How well do first-principles methods describe AsTlF6 (R-3)?

Lattice constant a
- measured: 7.508 Å (single crystal, 200 K, single-crystal X-ray diffraction)
- measured: 7.55 Å (powder XRD)
- calculated, HSE06: 7.668 Å
- calculated, PBEsol: 5.571 Å
- calculated, r²SCAN: 7.471 Å

Lattice constant c
- measured: 7.674 Å (single crystal, 200 K, single-crystal X-ray diffraction)
- measured: 7.59 Å (powder XRD)
- calculated, r²SCAN: 7.525 Å
- calculated, HSE06: 7.771 Å
- calculated, PBEsol: 14.62 Å